Computed values

crystal & space group & system & theory & result & experimental value \\
\hline
Sn2Sb2Te5 & P-1 & P-1 order with 50% unlike pairs & PBEsol & density 6.359 g/cm³; mean distance to the nearest neighbour 2.980 Å; lattice constant a 7.530 Å; lattice constant b 7.561 Å; lattice constant c 11.52 Å & - \\
rhombohedral KO3I & - & - & PBEsol & density 4.172 g/cm³; mean distance to the nearest neighbour 2.054 Å; lattice constant a 6.162 Å; lattice constant c 7.770 Å; mean distance from the I site to its 3 nearest neighbours 1.839 Å & KO3I (triclinic, P1): density = 3.89 g/cm³ \\
ordered Ge0.5Sn0.5O & P4mm & - & rVV10 & density 5.518 g/cm³; mean distance to the nearest neighbour 2.161 Å; lattice constant a 3.773 Å; lattice constant c 4.721 Å; mean distance from the Ge site to its 4 nearest neighbours 2.133 Å & - \\
L10 MnGa & P4/mmm & - & PBE & density 7.713 g/cm³; mean distance to the nearest neighbour 2.648 Å; lattice constant a 2.709 Å; lattice constant c 3.656 Å; mean distance from the Mn site to its 12 nearest neighbours 2.668 Å & - \\
PbSrHfNbO6 & F-43m & (001)-plane biaxial strain: -1% & PBEsol & density 8.306 g/cm³; mean distance to the nearest neighbour 2.169 Å; shortest distance from Hf to its first shell of neighbours 2.039 Å; longest distance from Hf to its first shell of neighbours 2.071 Å; strain normal to the (001) plane 0.549 % & - \\
L12 TiAl3 & - & - & r2SCAN & density 3.461 g/cm³; mean distance to the nearest neighbour 2.796 Å; lattice constant a 3.954 Å; shortest distance from Al to another atom 2.796 Å & a = 3.967 Å (metastable L1_2, AuCu3 type, made by mechanical alloying); TiAl3 (I4/mmm): density = 3.36 g/cm³ \\
Li2MnF6 & P-42_1m & - & PBEsol & density 3.001 g/cm³; mean distance to the nearest neighbour 1.810 Å; lattice constant a 4.494 Å; lattice constant c 10.02 Å & - \\
Ta & Im-3m & - & PBE & density 16.39 g/cm³; mean distance to the nearest neighbour 2.877 Å; lattice constant a 3.322 Å; mean distance from the Ta site to its 8 nearest neighbours 2.877 Å & density = 16.6 g/cm³ (bulk), a = 3.3 Å (bcc, 298 K) \\
KYAu2Al2 & Cm & - & PBE & density 6.942 g/cm³; mean distance to the nearest neighbour 2.775 Å; lattice constant a 10.70 Å; lattice constant b 4.708 Å; lattice constant c 7.375 Å; β of the conventional cell 132.1 ° & - \\
ordered Mg0.4Cd0.6O & R3m & - & PBE & density 5.135 g/cm³; mean distance to the nearest neighbour 2.096 Å; lattice constant a 3.459 Å; lattice constant c 43.60 Å; mean distance from the Cd site to its 4 nearest neighbours 2.203 Å & - \\
SnZnSSe & P3m1 & - & PBE & density 4.277 g/cm³; mean distance to the nearest neighbour 2.524 Å; lattice constant a 4.025 Å; lattice constant c 8.167 Å; mean distance from the Sn site to its 4 nearest neighbours 2.911 Å & - \\
rock-salt HgTe & - & - & PBEsol & density 10.07 g/cm³; mean distance to the nearest neighbour 3.002 Å; lattice constant a 6.005 Å; mean distance from the Hg site to its 6 nearest neighbours 3.002 Å & HgTe (F-43m): density = 8.079 g/cm³ (single crystal, 290 K) \\
Mn3ISn2N & R3m & - & PBEsol & density 8.021 g/cm³; mean distance to the nearest neighbour 2.174 Å; lattice constant a 5.450 Å; lattice constant c 13.11 Å; mean distance from the Mn site to its first shell of neighbours 1.892 Å & - \\
CsTlF3 & Fm-3m & (110)-plane biaxial strain: -1.6% & PBE & density 5.761 g/cm³; mean distance to the nearest neighbour 2.473 Å; shortest distance from F to its first shell of neighbours 2.188 Å; longest distance from F to its first shell of neighbours 2.206 Å; strain normal to the (110) plane 1.768 % & - \\
WMo2NbSe8 & P-6m2 & - & PBE+D3(BJ) & density 7.593 g/cm³; mean distance to the nearest neighbour 2.544 Å; lattice constant a 3.312 Å; lattice constant c 25.34 Å; mean distance from the Nb site to its 6 nearest neighbours 2.572 Å & - \\
ScAg2 & I4/mmm & - & PBEsol & density 8.009 g/cm³; mean distance to the nearest neighbour 2.878 Å; lattice constant a 3.502 Å; lattice constant c 8.812 Å; mean distance from the Ag site to its 14 nearest neighbours 3.065 Å & a = 3.519, c = 8.992 Å (MoSi2 type) \\
Sn2GeSe3 & P-3m1 & - & PBEsol & density 6.148 g/cm³; mean distance to the nearest neighbour 2.887 Å; lattice constant a 4.105 Å; lattice constant c 10.12 Å; mean distance from the Se site to its 6 nearest neighbours 2.911 Å & - \\
AgI & F-43m & started as zinc blende & PBE+D3(BJ) & density 5.687 g/cm³; mean distance to the nearest neighbour 2.813 Å; lattice constant a 6.497 Å; shortest distance from Ag to another atom 2.813 Å & density = 5.68 g/cm³ (γ, 298 K), a = 6.499 Å (γ, zinc blende, 298 K) \\
WSi2 & P6/mmm & - & r2SCAN & density 9.668 g/cm³; mean distance to the nearest neighbour 2.513 Å; lattice constant a 4.298 Å; lattice constant c 2.576 Å; shortest distance from W to another atom 2.576 Å & WSi2 (tetragonal, I4/mmm): density = 9.87 g/cm³ (theoretical density) \\
KBaZrNbO6 & F-43m & (001)-plane biaxial strain: +0.8% & PBEsol & density 5.470 g/cm³; mean distance to the nearest neighbour 2.188 Å; shortest distance from Ba to its first shell of neighbours 2.899 Å; longest distance from Ba to its first shell of neighbours 2.916 Å; strain normal to the (001) plane -0.364 % & - \\
BiScO3 & R-3c & - & PBEsol & density 7.730 g/cm³; mean distance to the nearest neighbour 2.130 Å; lattice constant a 5.733 Å; lattice constant c 13.67 Å; mean distance from the Bi site to its 3 nearest neighbours 2.301 Å & - \\
As2Te3 & C2/m & - & PBE+D3(BJ) & density 6.501 g/cm³; mean distance to the nearest neighbour 2.745 Å; lattice constant a 14.02 Å; lattice constant b 4.026 Å; lattice constant c 9.701 Å; β of the conventional cell 96.31 ° & density = 6.25 g/cm³ (monoclinic), a = 14.337, b = 4.015, c = 9.887 Å (powder diffraction, on the paper's own axes) \\
ordered PdNiSn0.5Si1.5 & Pm & - & PBE & density 7.396 g/cm³; mean distance to the nearest neighbour 2.374 Å; lattice constant a 5.614 Å; lattice constant b 3.531 Å; lattice constant c 6.039 Å; β of the conventional cell 90.59 ° & - \\
ordered Ba0.5Ca0.5SnO3 & P4/mmm & - & r2SCAN & density 6.252 g/cm³; mean distance to the nearest neighbour 2.194 Å; lattice constant a 4.080 Å; lattice constant c 8.152 Å; mean distance from the Sn site to its 6 nearest neighbours 2.040 Å & - \\
Zr4CdAlC2 & P-6m2 & - & PBE & density 6.112 g/cm³; mean distance to the nearest neighbour 2.506 Å; lattice constant a 3.326 Å; lattice constant c 14.98 Å; mean distance from the Zr site to its 3 nearest neighbours 2.295 Å & - \\
NiHI & P6_3/mmc & - & PBE & density 5.683 g/cm³; mean distance to the nearest neighbour 1.924 Å; lattice constant a 4.422 Å; lattice constant c 6.440 Å; mean distance from the Ni site to its 2 nearest neighbours 1.610 Å & - \\
Ta3SiGe4 & P-43m & - & PBE & density 7.256 g/cm³; mean distance to the nearest neighbour 2.477 Å; lattice constant a 5.820 Å; mean distance from the Ta site to its 4 nearest neighbours 2.551 Å & - \\
MgZn3S4 & R-3m & - & PBE & density 4.272 g/cm³; mean distance to the nearest neighbour 2.561 Å; lattice constant a 3.634 Å; lattice constant c 35.55 Å; mean distance from the S site to its 6 nearest neighbours 2.568 Å & - \\
SnPb3SSe2Te & Fmm2 & - & PBEsol & density 7.714 g/cm³; mean distance to the nearest neighbour 2.976 Å; lattice constant a 8.611 Å; lattice constant b 12.26 Å; lattice constant c 17.26 Å & - \\
ordered Ba0.5Ca0.5HfO3 & P4/mmm & - & r2SCAN & density 7.510 g/cm³; mean distance to the nearest neighbour 2.213 Å; lattice constant a 4.116 Å; lattice constant c 8.228 Å; mean distance from the Hf site to its 6 nearest neighbours 2.058 Å & - \\
HfNbSnO6 & Imm2 & - & PBE & density 8.123 g/cm³; mean distance to the nearest neighbour 2.167 Å; lattice constant a 3.597 Å; lattice constant b 5.128 Å; lattice constant c 10.77 Å; mean distance from the Sn site to its 8 nearest neighbours 2.251 Å & - \\
Pb2AlNbO6 & P4/mmm & - & PBE & density 8.355 g/cm³; mean distance to the nearest neighbour 2.107 Å; lattice constant a 3.984 Å; lattice constant c 7.891 Å; mean distance from the Pb site to its 12 nearest neighbours 2.815 Å & - \\